With LDA, we obtain for ZnO, layered hexagonal, buckling suppressed by constraint, Mg dopant on 4.17% of cation sites (stress-free, one quasi-random Zn46Mg2O48 cell) (remark: not checked against measurements) a unit-cell parameter a of 3.375 Å and a lattice parameter c of 4.407 Å.
Experimentally, NbB2 (P6/mmm) has a = 3.089, c = 3.303 Å (AlB2 type (C32), ideal composition, X-ray diffraction). Calculations on AlB2-type NbB2 [P6/mmm] with RPBE yield an a-axis lattice constant of 3.1237 Å and a c of 3.342 Å.
Calculations on wurtzite AlN with Lu on 33.3% of the cation sites ((0001) film at -2% biaxial strain, one quasi-random Al32Lu16N48 cell) with LDA (remark: not checked against measurements) yield a unit-cell parameter a of 3.224 Å and a lattice parameter c of 5.170 Å.
As measured, TaB (Cmcm) has a = 3.28, b = 8.67, c = 3.15 Å (polycrystal, X-ray diffraction, on the paper's own axes). Calculations on tantalum monoboride [Cmcm] (axes c < a < b) with RPBE yield an a-axis lattice constant of 3.308 Å, a length of lattice vector b of 8.759 Å and a c of 3.179 Å.
Calculations on wurtzite AlN alloyed with Zn and Mo at 12.5% and 4.17% of the cation sites, respectively (stress-free, one quasi-random Al40Zn6Mo2N48 cell) with r²SCAN+rVV10 (remark: not checked against measurements) yield a unit-cell parameter a of 3.141 Å and a lattice parameter c of 5.011 Å.
Calculations on polar orthorhombic (Pca21) ZrO2 with Sr on 6.25% of the cation sites and compensating vacancies on 3.12% of the O sites ((001) film at -2% biaxial strain, one quasi-random Zr30Sr2O62 cell) with r²SCAN+rVV10 (remark: not checked against measurements) yield a unit-cell parameter a of 5.188 Å, a unit-cell dimension along the b axis of 4.965 Å and a lattice parameter c of 5.205 Å.
Calculations on wurtzite Al0.83Sc0.17N with Ga on 16.7% of the cation sites (stress-free, one quasi-random Al32Sc8Ga8N48 cell) with PBEsol yield a unit-cell parameter a of 3.194 Å and a lattice parameter c of 5.051 Å.
Calculations on wurtzite AlN alloyed with Mg and Si at 16.7% and 16.7% of the cation sites, respectively ((0001) film at +3% biaxial strain, one quasi-random Al32Mg8Si8N48 cell) with PBEsol (remark: not checked against measurements) yield a unit-cell parameter a of 3.220 Å and a lattice parameter c of 4.887 Å.
With r²SCAN+rVV10, we obtain for the anatase polymorph of TiO2 with 1 Sc and 1 Ta incorporated substitutionally at Ti sites for every 16 formula units (lowest arrangement found, stress-free, space group Pmm2, the ideal anatase cell's axes a ≤ b) (remark: not checked against measurements) a cell parameter a of 3.791 Å, a length of lattice vector b of 3.797 Å, a c of 9.615 Å and a volume per f.u. of 34.60 Å3.
With LDA, we obtain for ZnO, layered hexagonal, buckling suppressed by constraint, Cd dopant on 33.3% of cation sites (stress-free, one quasi-random Zn32Cd16O48 cell) (remark: not checked against measurements) a unit-cell parameter a of 3.504 Å and a lattice parameter c of 4.544 Å.
As measured, Re2C (P63/mmc) has a = 2.842, c = 9.858 Å (powder XRD). With r2SCAN, we obtain for Re2C [P63/mmc] an a-axis lattice constant of 2.846 Å and a c of 9.845 Å.
Calculations on Sc-substituted AlN in the rocksalt structure (Sc cation-site fraction 50%) (stress-free, one quasi-random Al24Sc24N48 cell) with r²SCAN+rVV10 yield a unit-cell parameter a of 4.291 Å.